DFT-r2SCAN gives Li2CrS2Cl [R-3m] a volume per atom of 16 Å^3/atom.
Experimentally, CoCrO4 (Cmcm) has a volume of 11.92 Å³/atom (diffraction). DFT-r2SCAN predicts that cobalt(II) chromate [I41md] has a volume per atom of 9 Å^3/atom.
HSE06+D3 predicts that LaBiOSe2 [R-3m] has a volume per atom of 24 Å^3/atom.
DFT-r2SCAN predicts that CuFe2TiS4 [P-42c] has a volume per atom of 20 Å^3/atom.
r²SCAN+D3 gives NSO3F3 [P1] a volume per atom of 13 Å^3/atom.
DFT-PBE gives TlTaB2O6 [Pmn21] a volume per atom of 15 Å^3/atom.
r²SCAN+U predicts that Co5O4(AsO4)2 [P-1] has a volume per atom of 11 Å^3/atom.
r²SCAN+rVV10 gives TaCCl6F2 [P1] a volume per atom of 23 Å^3/atom.
r²SCAN+rVV10 gives SrMnP [P4/nmm] a volume per atom of 24 Å^3/atom.
DFT-r2SCAN predicts that CaHfNi4Si4 [P4/mmm] has a volume per atom of 14 Å^3/atom.
DFT-r2SCAN gives BiZnO2Cl [P4mm] a volume per atom of 18 Å^3/atom.
r²SCAN+U predicts that NaBa2Fe3O9 [P63/mmc] has a volume per atom of 12 Å^3/atom.